Computed values

According to PBE0, cubic perovskite lithium barium fluoride has a calculated direct band gap of 9.50 eV. As measured, LiBaF3 (Pm-3m) has an optical gap of 10.08 eV (single crystal, VUV absorption edge).
At the revPBE level, thallium chloride [Pm-3m] shows an a-axis lattice constant of 4.003 Å. Experiment gives TlCl (Pm-3m) a = 3.84 Å.